DFT results

Task: estimate the r²SCAN result for KAlZr2O6 in Amm2.
Answer: calculated energy gap 3.63 eV

Task: estimate the GGA-PBEsol result for InB2AlP4 in Amm2 (-1% uniaxial strain along [001]).
Answer: first-shell B bond distance (max.) 2.082 angstrom and average Poisson strain 0.314 %

Q: What does PBE+rVV10L give for trigonal MoTiSe3Te in #156 (cell parameters taken from WMoSe3Te)?
A: The average DOS within approximately ±0.2 eV of the Fermi level is 0.399 states/eV per atom.

Q: What does MACE-MPA-0 (machine-learned potential) give for alpha-Mg (uniaxial [11-20] strain of +2.25%, laterally clamped)?
A: The frequency of the lowest Γ-point optical mode (negative values denote imaginary frequencies) is 116.9 cm-1.

Task: estimate the WC result for monoclinic ordered Si2.5Ge0.5P4 in #9.
Answer: electron band mass 0.38 mₑ

Task: estimate the HSEsol result for rhombohedral ordered InP0.4As0.6 in #160.
Answer: calculated smallest direct gap 0.630 eV
When InP0.4As0.6 (alloy, F-43m) is measured, the band gap is 0.79 eV (film, 77 K, photoluminescence).

Task: estimate the GGA-PBE result for orthorhombic PbCdSeTe in #25 (cell parameters taken from CdHgSeTe) (remark: doubtful: the gap is so narrow that the bands may be inverted).
Answer: hole effective mass (harmonic mean over directions) 0.478 mₑ

Q: What does r²SCAN give for SrAl2TiO6 in I-42m?
A: The hole effective mass (harmonic mean over directions) is 1.065 mₑ.

Task: estimate the r²SCAN result for Au in Fm-3m.
Answer: average DOS within approximately ±0.2 eV of the Fermi level 0.272 states/eV per atom, mean Fermi speed 14.16 10⁵ m/s, shear modulus (VRH average) 18.36 GPa, isotropic Young's modulus in the Voigt–Reuss–Hill (VRH) scheme 53.00 GPa, elastic stiffness constant C11 169.4 GPa and elastic stiffness constant C12 147.6 GPa
In the lab, Au (Fm-3m) shows a shear modulus of 29.27 GPa (single crystal, 0 K, Hill average of measured single-crystal constants), a Young's modulus of 74.5 GPa (electrodeposit), a C11 of 186 GPa (fcc, single crystal, 298 K) and a C12 of 163.1 GPa (fcc, 298 K).

Q: What does GGA-PBEsol give for W2F5 in C2/c?
A: The volume per atom is 13.4 Å³/atom.

Q: What does GGA-PBEsol give for tetragonal SnF2 ((001) plane strained biaxially by +1%) (remark: without LO-TO splitting)?
A: The maximum zone-center phonon frequency (no LO-TO splitting) is 413 cm-1.

Task: estimate the PET-MAD-S 1.6 (machine-learned potential) result for trigonal magnesium zinc oxide Mg5ZnO6 in #157 ((10-10) in-plane biaxial strain of +3%, no out-of-plane cell relaxation).
Answer: strain energy 17.04 meV/atom and mean in-plane stress (negative in compression) 7.363 GPa

Task: estimate the SCAN result for orthorhombic sodium lithium sulfide Na2LiS3 in #38 (under 1.5 GPa).
Answer: calculated smallest direct gap 1.972 eV

Q: What does GGA-PBE give for tetragonal tantalum oxide Ta2O5 in #139 (under 3 GPa)?
A: The calculated smallest direct gap is 1.713 eV.
Measurements on Ta2O5 (Amm2) at ambient pressure find a band gap of 4.0 eV (powder, diffuse reflectance).

Q: What does optB86b-vdW give for MnFePd6 in P4/mmm (on the lattice of MnFeNi6)?
A: The net magnetization is 0.99 μ_B/atom.

Q: What does GGA-PBEsol give for TiNbO4 in Cmmm (-2.25% uniaxial strain along [100])?
A: The lattice parameter along the a axis is 6.471 angstrom, the length of lattice vector b is 6.740 angstrom, the cell length c is 2.985 angstrom, the mass per unit volume is 5.224 g/cc, the ⟨dNN⟩ is 1.968 angstrom and the minimum first-shell coordination distance d_min of Nb is 1.977 angstrom.

Q: What does GGA-PBEsol give for trigonal ordered In0.5Ga0.5P in #156?
A: The shear modulus (VRH average) is 39.37 GPa, the isotropic Young's modulus in the Voigt–Reuss–Hill (VRH) scheme is 100.1 GPa, the elastic stiffness constant C11 is 127.0 GPa, the elastic stiffness constant C12 is 48.49 GPa and the elastic stiffness constant C13 is 36.94 GPa.

Q: What does PBE+D3(BJ) give for trigonal Hf3Se2Te4 in #156 (cell parameters taken from Ti3Se2Te4)?
A: The average DOS within approximately ±0.2 eV of the Fermi level is 0.332 states/eV per atom.

Q: What does HSEsol give for orthorhombic gold bismuth fluoride AuBiF4 in #65?
A: The calculated smallest direct gap is 1.977 eV.

Task: estimate the GFN1-xTB (tight binding) result for WMoS2Se2 in P-6m2 (remark: doubtful: it relaxed to a cell whose proportions differ from the given one's by over 8%; without LO-TO splitting).
Answer: maximum zone-center phonon frequency (no LO-TO splitting) 398 cm-1

Task: estimate the GGA-PBEsol result for CaF2-type CoSi2.
Answer: elastic stiffness constant C44 93.64 GPa, Poisson's ratio (Voigt–Reuss–Hill average) 0.333, vL (polycrystal) 7.576 km s⁻¹, polycrystalline shear wave velocity 3.793 km s⁻¹ and θD^el 545.8 K
Experiment gives CoSi2 (Fm-3m) a C44 of 84 GPa (single crystal, 298 K, ultrasonic) and a Debye temperature of 510 K.

Q: What does PBE+U give for AgFeSiO4 in Pnma?
A: The calculated band gap on the k-point mesh, which may exceed the true gap (0 if below 0.1 eV) is 1.47 eV.

Q: What does revPBE give for monoclinic gallium aluminum tin oxide Ga2Al2SnO8 in #12 (uniaxial strain ε = +2% along [001])?
A: The hole effective mass (harmonic mean over directions) is 2.775 mₑ, the strain energy is 2.906 meV/atom and the uniaxial stress (+ tensile, − compressive) is 4.022 GPa.

Q: What does GGA-PBEsol give for monoclinic WO3 in #14 ((100) plane strained biaxially by -2.4%)?
A: The volume per atom is 13.2 Å³/atom.
Measurements on unstrained WO3 (P21/c) find a volume of 13.22 Å³/atom (diffraction).